{"compound": "Ni4GeSi3", "space_group": "No. 146", "system": "-3% equibiaxial strain in (0001)", "method": "DFT (PBEsol)", "a-axis length [Å]": 6.172, "length of lattice vector c [Å]": 8.183, "density ρ [g/cm^3]": 7.227, "nearest-neighbor distance averaged over all atoms [Å]": 2.328, "min. Si–1NN distance [Å]": 2.308, "maximum first-shell bond length around silicon [Å]": 2.909}
{"compound": "Al3GaPAs3", "space_group": "No. 160", "method": "DFT (PBEsol)", "calculated minimum direct energy gap [eV]": 1.342}
{"compound": "Ta3Nb3Si4", "space_group": "Amm2", "system": "-0.8% biaxial strain in the (001) plane", "method": "PET-OMat-S (machine-learned potential)", "volume [Å3/atom]": 15.8}
{"compound": "ScGaP2O8", "space_group": "P-4", "system": "+2% biaxial strain in the (001) plane, other dimensions held", "method": "DFT (PBEsol)", "remark": "doubtful", "harmonic average of the effective mass of holes over crystal directions [mₑ]": 4.520}
{"compound": "GeSiO4", "space_group": "No. 65", "system": "sheared by +4.5% between the [010] and [100] axes", "method": "DFT (PBE)", "calculated band gap [eV]": 2.75}
{"compound": "Os4GeSi3", "space_group": "R3", "method": "DFT (PBEsol)", "calculated band gap [eV]": 0.43}
{"compound": "ZnO", "system": "+0.75% [11-20] uniaxial strain", "method": "DFT (PBEsol)", "calculated band gap [eV]": 0.69, "measured": "unstrained ZnO (hexagonal, P63mc): band gap = 3.3 eV"}
{"compound": "WCrO6", "system": "sheet", "method": "DFT (PBE)", "calculated band gap [eV]": 0.94}
{"compound": "Ge3SiO8", "space_group": "No. 65", "system": "+3% equibiaxial strain in (001)", "method": "PET-OMAD-S (machine-learned potential)", "E(ε) − E(0) [meV per atom]": 17.38, "average in-plane stress (tensile positive) [GPa]": 9.605}
{"compound": "orthorhombic SnSrO3", "space_group": "No. 62", "method": "DFT (r2SCAN)", "remark": "doubtful: it includes the strain energy of another functional's geometry", "formation energy [eV per atom]": -2.51}
{"compound": "Cd2SeTe", "space_group": "No. 8", "system": "-2% equibiaxial strain in (001)", "method": "DFT (PBEsol)", "remark": "doubtful: the gap is so narrow that the bands may be inverted", "conduction-band effective mass [mₑ]": 0.05}
{"compound": "rutile GeO2", "system": "+1% [001] uniaxial strain", "method": "HSE06@PBE", "calculated minimum direct energy gap [eV]": 3.350, "measured": "unstrained GeO2 (rutile, P42/mnm): band gap = 4.68 eV"}
{"compound": "SnHfSr2O6", "space_group": "No. 87", "system": "-0.5% equibiaxial strain in (001)", "method": "DFT (PBEsol)", "out-of-plane strain normal to (001) [%]": 0.304}
{"compound": "HgNi4Mn2Ge", "space_group": "No. 166", "method": "DFT (LDA)", "formation energy [eV per atom]": -0.03}
{"compound": "Co3LaB4O12", "space_group": "No. 155", "system": "+1% equibiaxial strain in (0001)", "method": "LAK", "conduction-band effective mass [mₑ]": 2.20}
{"compound": "Pb2Mg2As3P", "space_group": "No. 160", "method": "PET-MAD-S 1.6 (machine-learned potential)", "B0 [GPa]": 45}
{"compound": "InScN2", "space_group": "P3m1", "method": "DFT (PBEsol)", "B0 [GPa]": 139}
{"compound": "Na3NbO8", "space_group": "I-42m", "system": "-1% biaxial strain in the (001) plane", "method": "PET-OMAD-S (machine-learned potential)", "volume [Å3/atom]": 12.2}
{"compound": "Al2GaSb3", "space_group": "No. 156", "system": "+1.6% equibiaxial strain in (10-10)", "method": "DFT (PBEsol)", "lowest optical phonon frequency at Γ (imaginary shown as negative) [cm-1]": 43.40}
{"compound": "InOF", "space_group": "No. 70", "system": "sheared by +4.5% between the [100] and [010] axes", "method": "PET-OMat-S (machine-learned potential)", "E(ε) − E(0) [meV per atom]": 5.814, "shear component of the stress tensor [GPa]": 3.132}
{"compound": "Ta", "space_group": "No. 225", "method": "EAM (force field)", "volume [Å3/atom]": 17.7, "measured": "Ta (P-421m): volume = 18.44 Å³/atom (295 K, diffraction)"}
{"compound": "InAl2BP4", "space_group": "P3m1", "method": "optB88-vdW", "lowest optical phonon frequency at Γ (imaginary shown as negative) [cm-1]": 59.31}
{"compound": "Ti2SrBaO6", "space_group": "No. 160", "system": "+2% equibiaxial strain in (0001), other strain components zero", "method": "PBE+U", "harmonic average of the effective mass of holes over crystal directions [mₑ]": 1.273}
{"compound": "GeSi2N4", "space_group": "No. 74", "system": "uniaxial ε_[100] = +2.4%, ε⊥ = 0", "method": "DFT (PBEsol)", "remark": "doubtful", "E(ε) − E(0) [meV per atom]": 9.080}
{"compound": "Al2GaScSe6", "space_group": "No. 146", "method": "DFT (PBEsol)", "calculated minimum direct energy gap [eV]": 0.903}
{"compound": "Ru3V2La5", "space_group": "No. 199", "method": "DFT (PBE)", "formation energy [eV per atom]": -0.06}
{"compound": "B2 AlRu", "space_group": "No. 221", "system": "+0.5% equibiaxial strain in (111)", "method": "PET-MAD-S 1.6 (machine-learned potential)", "lowest optical phonon frequency at Γ (imaginary shown as negative) [cm-1]": 312.2}
{"compound": "C54-TiSi2", "system": "+1% [010] uniaxial strain", "method": "PET-OMat-S (machine-learned potential)", "E(ε) − E(0) [meV per atom]": 0.989, "uniaxial stress (tension positive) [GPa]": 2.315}
{"compound": "ZrHfN2", "space_group": "No. 187", "method": "DFT (PBE)", "lowest optical phonon frequency at Γ (imaginary shown as negative) [cm-1]": 149.0}
{"compound": "ReWTaAsP2", "space_group": "No. 8", "method": "SCAN", "D(E) averaged from about 0.4 eV below to about 0.4 eV above EF [states/eV per atom]": 0.463}
{"compound": "MnAgNa2F6", "space_group": "No. 225", "method": "DFT (LDA)", "magnetic moment per atom [μ_B/atom]": 0.40}
{"compound": "InScYN3", "space_group": "No. 156", "system": "sheared by +4.5% between the [11-20] and [1-100] axes", "method": "DFT (PBE)", "remark": "without LO-TO splitting", "top zone-centre optical mode [cm-1]": 576}